DFT results

H4FeO2Br2 (space group C2/m) (spins up-up-down-down) was studied in WC, where its net magnetization equals 0.00 Bohr magnetons per atom.
WTaPd4 (space group P4/mmm) was studied in PET-OMat-S (machine-learned potential), where its E_form equals -0.21 eV per atom.
Within DFT-PBEsol, an ultrathin sheet of InCl3 (indium(III) chloride) is found to have a theoretical band-gap energy of 3.97 eV.
WO3 (space group P4/nmm) (+2.25% shear strain between [100] and [001]) was studied in DFT-HSE06, where its theoretical Eg (direct) equals 1.730 eV, its strain energy per atom equals 1.385 meV per atom and its shear stress τ equals 1.412 GPa. Experiment gives unstrained WO3 (P21/c) a smallest direct gap of 3.5 eV (direct optical gap, photoelectrochemical).
MoCoSi (space group No. 129) was studied in DFT-HSE06 (remark: without LO-TO splitting), where its top zone-centre optical mode equals 464 1/cm.
C9H11NO3 (space group P1) was studied in PET-MAD-S 1.6+D3(BJ) (machine-learned potential), where its lowest Γ-point phonon frequency excluding acoustic modes (imaginary reported as negative) equals 83.66 1/cm.
Ag2SnCl6 (space group No. 148) (-3% biaxial strain in the (0001) plane, other dimensions held) was studied in rev-vdW-DF2, where its theoretical Eg (direct) equals 1.601 eV.
Within DFT-HSE06, NaSrHgBi (space group No. 216) is found to have a theoretical Eg (direct) of 0.621 eV and a hole conductivity effective mass (directional harmonic mean) of 0.247 mₑ.
Within PET-MAD-S 1.6 (machine-learned potential), Cd2Zn5S4Se3 (space group No. 160) is found to have a volume of 22.5 Å³ per atom.
Ti5CrSn2O (space group No. 8) was studied in DFT-r2SCAN, where its theoretical band-gap energy equals 0.00 eV.
Within SG4, LiVRuSi (space group No. 216) (on the lattice of LiTaRuSi) is found to have a G_VRH of 76.81 GPa, a Young's modulus (Voigt–Reuss–Hill average) of 190.9 GPa, an elastic modulus C11 of 188.8 GPa, an elastic modulus C12 of 90.97 GPa and an elastic modulus C44 of 104.0 GPa.
Within r2SCAN+rVV10, Ta2Ni2GeSi (space group No. 26) is found to have a density of states N(E) averaged over approximately EF ± 0.4 eV of 0.528 states/eV per atom.
C8H6N2S6 (space group No. 14) (at 1.5 GPa) was studied in r2SCAN+D3(BJ), where its electron band mass equals 0.51 mₑ.
Within DFT-PBEsol, V5RhCd2 (space group P-4m2) is found to have an E_form of 0.16 eV per atom.
Mg4Pb (space group No. 164) was studied in DFT-PBEsol, where its B0 equals 40 GPa.
Within DFT (LDA), TeO2 (tellurium dioxide) (space group No. 15) is found to have a theoretical Eg (direct) of 3.447 eV. When TeO2 (alpha-TeO2 (paratellurite), P41212) is measured, the smallest direct gap is 3.79 eV (powder, diffuse reflectance spectroscopy).
Within SG4, Sr3CaZn4O8 (space group No. 6) is found to have an electron band mass of 0.30 mₑ.
La4NiPdN4 (space group No. 65) was studied in DFT-PBEsol, where its density of states N(E) averaged over approximately EF ± 0.2 eV equals 0.213 states/eV per atom.
Within DFT-PBEsol, Fe5Sn2Si (space group Cmmm) (-1.5% uniaxial strain along [010]) (remark: not the ground state) is found to have a net magnetization of 0.19 Bohr magnetons per atom.
Within DFT-PBEsol, Os9O10 (space group P-1) (on the lattice of Fe9O10) is found to have a density of states N(E) averaged over approximately EF ± 0.4 eV of 0.512 states/eV per atom.
Mo7Ni (space group No. 229) was studied in DFT-HSE06 (remark: without LO-TO splitting), where its top zone-centre optical mode equals 278 1/cm.
Zn5CdSiO8 (space group Immm) was studied in DFT-r2SCAN, where its volume equals 10.6 Å³ per atom.
CoNiCuAl2 (space group P3m1) (at 9 GPa) was studied in DFT-r2SCAN, where its volume equals 12.3 Å³ per atom.
WCl3Br (space group C2/m) (at 0.5 GPa) was studied in rev-vdW-DF2, where its volume equals 23.6 Å³ per atom.
Ti5Mg4 (space group No. 139) was studied in DFT-PBEsol, where its E_form equals 0.17 eV per atom.
Within mBEEF, Pd9Pb2Ge (space group No. 164) (on the lattice of Pd9SnPb2) is found to have a density of states N(E) averaged over approximately EF ± 0.4 eV of 0.457 states/eV per atom.
Si2CO6 (space group C2) (+1% biaxial strain in the (001) plane) was studied in PET-OMat-S (machine-learned potential), where its volume equals 10.8 Å³ per atom.
La5Cu4Al (space group No. 123) was studied in DFT-PBEsol, where its E_form equals -0.13 eV per atom.
Within DFT-HSE06, Li3AuCl4 (space group No. 160) is found to have a volume of 21.9 Å³ per atom.
MnPtNi2 (space group P4/mmm) (at 2.5 GPa) was studied in BEEF-vdW, where its volume equals 12.8 Å³ per atom.
ZrCu2Sn (space group No. 194) was studied in SOGGA, where its volume equals 16.3 Å³ per atom.
Sn4PbSiN2 (space group No. 10) was studied in DFT-PBEsol, where its density of states N(E) averaged over approximately EF ± 0.2 eV equals 0.401 states/eV per atom.